PBEsol+D3 predicts that LiInOTe in Pmm2 (-0.8% biaxial strain in the (001) plane) has a density of states within about 0.2 eV of the Fermi level of 0.229 states/eV per atom and a mean Fermi velocity of 4.870 10⁵ m/s.
GGA-PBEsol predicts that palladium silicide (PdSi) in P2₁3, No. 198 has a density of states within about 0.2 eV of the Fermi level of 0.318 states/eV per atom.
LDA predicts that δ2-MoN has a density of states within about 0.2 eV of the Fermi level of 0.465 states/eV per atom and a mean Fermi velocity of 6.969 10⁵ m/s.
GGA-PBE gives CoPd2Ni3 in Amm2 (-3.6% biaxial strain in the (001) plane) a density of states within about 0.2 eV of the Fermi level of 1.331 states/eV per atom, a spin polarisation near the Fermi level of -74.61 %, a largest spin moment on one atom of 1.874 μB and a mean in-plane stress, positive in tension of -8.900 GPa.
Experimentally, Sc3AlN (Pm-3m) has a Young's modulus of 249 GPa (cubic). LDA gives inverse perovskite Sc₃AlN a density of states within about 0.2 eV of the Fermi level of 0.437 states/eV per atom, a shear modulus (Hill average) of 96.61 GPa, a Young's modulus (Hill average) of 230.4 GPa, an elastic constant C11 of 263.6 GPa, an elastic constant C12 of 55.53 GPa and an elastic constant C44 of 91.96 GPa.
GGA-PBE gives PbGeSe₃ in P3m1, No. 156 (+3% biaxial strain in the (0001) plane, other dimensions held) a density of states within about 0.2 eV of the Fermi level of 0.527 states/eV per atom.
vdW-DF predicts that Sn₂SSeTe₂ in P3m1, No. 156 has a density of states within about 0.2 eV of the Fermi level of 0.448 states/eV per atom.
GGA-PBEsol gives NbMo₂CN₂ in P-6m2, No. 187 (-0.5% biaxial strain in the (11-20) plane) a density of states within about 0.2 eV of the Fermi level of 0.284 states/eV per atom, an energy relative to the unstrained cell of 1.481 meV/atom and a mean in-plane stress, positive in tension of -4.354 GPa.
LDA predicts that PbSi₃CGe₃ in Pmm2, No. 25 has a density of states within about 0.2 eV of the Fermi level of 0.212 states/eV per atom.
GGA-PBEsol gives RuCrCN in P6₃mc, No. 186 (at 5 GPa) a density of states within about 0.2 eV of the Fermi level of 0.659 states/eV per atom.
GGA-PBE gives ZrHfN2 in P4/mmm (on the lattice of ZrTiN2) a density of states within about 0.2 eV of the Fermi level of 0.291 states/eV per atom, a mean Fermi velocity of 10.51 10⁵ m/s, a shear modulus (Hill average) of 187.0 GPa, a Young's modulus (Hill average) of 477.7 GPa, an elastic constant C11 of 589.9 GPa and an elastic constant C12 of 317.8 GPa.
LDA gives platinum germanide (PtGe) in F-43m, No. 216 a density of states within about 0.2 eV of the Fermi level of 0.440 states/eV per atom and a mean Fermi velocity of 9.099 10⁵ m/s.
rSCAN predicts that intermetallic Ag₅PdSn₂ in Pmm2, No. 25 has a density of states within about 0.2 eV of the Fermi level of 0.276 states/eV per atom.
rSCAN gives titanium niobium oxide (TiNbO₄) in Cmmm, No. 65 a density of states within about 0.2 eV of the Fermi level of 0.575 states/eV per atom.
LDA gives intermetallic MgZrRuSn in F-43m, No. 216 a density of states within about 0.2 eV of the Fermi level of 0.450 states/eV per atom and a mean Fermi velocity of 3.488 10⁵ m/s.
revTPSS predicts that rock-salt ZrN in Fm-3m, No. 225 has a density of states within about 0.2 eV of the Fermi level of 0.328 states/eV per atom and a mean Fermi velocity of 10.33 10⁵ m/s.
LDA predicts that intermetallic AgCuIn₂ in P4mm, No. 99 has a density of states within about 0.2 eV of the Fermi level of 0.368 states/eV per atom and a mean Fermi velocity of 9.812 10⁵ m/s.
r²SCAN gives zirconium niobium nitride (Zr₃NbN₄) in P-6m2, No. 187 a density of states within about 0.2 eV of the Fermi level of 0.373 states/eV per atom.
AM05 predicts that gallium sulfide (Ga₂S₃) in R-3c, No. 167 (on the lattice of In2S3) (remark: doubtful) has a density of states within about 0.2 eV of the Fermi level of 0.024 states/eV per atom.
GGA-PBE gives NiAs-type NiS (+2.4% biaxial strain in the (0001) plane) a density of states within about 0.2 eV of the Fermi level of 0.724 states/eV per atom, a mean Fermi velocity of 3.283 10⁵ m/s, an energy relative to the unstrained cell of 10.54 meV/atom and a mean in-plane stress, positive in tension of 5.163 GPa.
r2SCAN+D3(BJ) gives Ag₂Mg₂CO in R3m, No. 160 (+1.6% biaxial strain in the (0001) plane) a density of states within about 0.2 eV of the Fermi level of 0.329 states/eV per atom.
optB88-vdW gives intermetallic MgPtAgGa in F-43m, No. 216 (at 4 GPa) a density of states within about 0.2 eV of the Fermi level of 0.320 states/eV per atom and a mean Fermi velocity of 10.12 10⁵ m/s.
As measured, unstrained FeAl (Pm-3m) has an ordered moment of 0 μB (for Fe). GGA-PBEsol gives CsCl-type FeAl (+0.8% biaxial strain in the (001) plane) a density of states within about 0.2 eV of the Fermi level of 1.117 states/eV per atom, a mean Fermi velocity of 3.052 10⁵ m/s, a spin polarisation near the Fermi level of -75.10 % and a largest spin moment on one atom of 0.759 μB.
PW91 gives η-Hf₃N₂ (-2% uniaxial strain along [0001]) a density of states within about 0.2 eV of the Fermi level of 0.303 states/eV per atom.